First-principles data

When a sheet of 3R-indium monoselenide (1-layer) is calculated with evGW0@r2SCAN, the calculated electronic band gap is 3.29 eV. Experimentally, InSe (gamma, layered, R3m) has an optical gap of 1.48 eV (few layers, 5 layers, 300 K, photoluminescence). We ran r²SCAN on Cr4ZnGaS8 (I-4m2) and found that its lattice parameter along the a axis is 7.078 angstrom and its unit-cell parameter c is 10.01 angstrom.